Crystal  Symmetry  Case  Theory  Result  experiment
Mg3Ag4In  R-3m, No. 166  -  r2SCAN+rVV10  net magnetization 0.00 μB per atom  -
Y6Co2In  Immm  -  r2SCAN+rVV10  elongation of the equilibrium crystal shape 1.13; flatness of the minimum-surface-energy crystal shape 1.01; relative area of the most exposed facet family in the Wulff construction 17 %; Wulff-averaged surface energy 1.311 J/m^2; formation energy ΔEf for a 5 nm crystallite 0.034 eV/atom; degree of sphericity of the equilibrium crystal habit 0.96  -
Ca4SiN4  P21/c, No. 14  -  DFT (r2SCAN)  clamped-ion permittivity ε∞ computed with the r2SCAN functional 5.24  -
AlS (aluminium monosulfide)  R3m, No. 160  -  r2SCAN+rVV10  average volume per atom 21.8 Å³/atom  -
cristobalite-like germanium(IV) selenide  I-42d, No. 122  -  DD-RSH-CAM with spin-orbit coupling  calculated excess of the smallest direct bandgap over the fundamental bandgap at the DD-RSH-CAM level 0.36 eV  -
RhGe (rhodium monogermanide)  Pnma, No. 62  -  DFT (r2SCAN)  calculated Eg 0.00 eV  band gap 0 eV (a metal, no gap)
La3ZnAlS7  P63, No. 173  -  DFT (r2SCAN)  electron effective mass m* 1.20 m_e  -
Fe2TiAl(100) surface  Fm-3m, No. 225  -  DFT (r2SCAN)  surface energy 1.99 J/m^2  -
ZrOTe  P4/nmm, No. 129  -  r2SCAN+rVV10, harmonic  r2SCAN frequency of the lowest optical mode at Γ (negative values denote imaginary frequencies) 74 cm^-1; highest q = 0 phonon frequency from the analytic part of the r2SCAN dynamical matrix 552 cm^-1; r2SCAN frequency of the softest cell-doubling mode (imaginary shown as negative) 21 cm^-1; softest unstable phonon frequency calculated with the r2SCAN functional (negative, or 0 if there is none) 0 cm^-1; max. phonon freq. (r2SCAN) 605 cm^-1; r²SCAN mean phonon frequency 245 cm^-1  -
Fe64PdSi63  Pm-3m, No. 221  -  DFT (r2SCAN)  theoretical density 6.94 g/cm³; decomposition energy (negative if stable) 24 meV per atom; E_coh per atom 4.92 eV/atom; electronic DOS g(EF) 0.13 per eV per atom  -
rock-salt zinc monoxide  -  -  hybrid DFT (HSE06)  average volume per atom 9.8 Å³/atom  ZnO (P63mc): volume 11.90 Å³/atom (293 K, diffraction)
Sc5Si3(11-22) surface  P63/mcm, No. 193  -  DFT (PBEsol)  surface energy 1.57 J/m^2  -
BaCu8Si4  I4/mcm  -  DFT (r2SCAN)  average volume per atom 14.3 Å³/atom  -
Y15CoO16(O2)8  Cm  -  hybrid DFT (HSE06)  calculated Eg 2.80 eV  -
Ba3SeO6(111) surface  C2/m, No. 12  -  DFT (r2SCAN)  surface energy 0.62 J/m^2  -
Sr15MnGe16O48  Cm, No. 8  -  DFT (r2SCAN)  average volume per atom 11.0 Å³/atom  -
AgCuI2  I-42d  -  hybrid DFT (HSE06)  calculated Eg 2.41 eV  -
FePd5(001) surface  Cmmm, No. 65  -  DFT (r2SCAN)  surface energy 1.77 J/m^2  -
TiMn2Al5  I4/mmm, No. 139  -  r2SCAN, at 300 K with vibrations  equilibrium volume at 300 K (r2SCAN + phonons) 14.74 Å³/atom  -
Sc2N(01-12) surface  P-3m1, No. 164  -  DFT (r2SCAN)  surface energy 1.45 J/m^2  -
Zn2MnTa2O8  C2/c  -  hybrid DFT (HSE06)  calculated minimum direct band gap 4.32 eV; theoretical density 7.44 g/cm³; decomposition energy (negative if stable) 9 meV per atom  -
Hf2ZrN4  Pnma  -  DFT (r2SCAN)  rigidity modulus 121 GPa; E-modulus 302 GPa  -
Ag2CdGeS4  Pc, No. 7  -  DFT (r2SCAN)  rigidity modulus 16 GPa; E-modulus 43 GPa  -
ordered NiGe0.125Si0.875(10-1) surface  P-1, No. 2  spin-paired calculation  DFT (r2SCAN)  work function Φ 4.64 eV  -
FeAsSe  P21/c  -  r2SCANh  net magnetization 0.00 μB per atom  -
V6MnGa  R-3m  (11-20) surface, slab: large  DFT (r2SCAN)  hydrogen adsorption energy calculated with the r²SCAN functional -1.10 eV; sulfur adsorption energy calculated with the r²SCAN functional -3.38 eV; E_ads(H) − E_ads(S) (r2SCAN) 2.28 eV  -
MgZr2Cu  P4/mmm, No. 123  -  revTPSS  formation energy 0.01 eV/atom  -
orthoferrite TbFeO3  -  -  r2SCAN+U+rVV10, without spin-orbit coupling, over all directions  electron effective mass m* 3.49 m_e  -
PdV47N24  Cm, No. 8  -  DFT (r2SCAN)  average volume per atom 10.4 Å³/atom  -
Y16TiMo15O48  P-1, No. 2  -  r2SCAN+U  theoretical density 6.19 g/cm³; decomposition energy (negative if stable) 9 meV per atom  -
HfTeO5  P21/c, No. 14  -  DFT (r2SCAN)  hole self-trapping energy 0.76 eV; self-trapped hole level depth 2.14 eV  -
Sc4SiSe3(001) surface  I4/mmm, No. 139  -  DFT (r2SCAN)  surface energy 0.67 J/m^2  -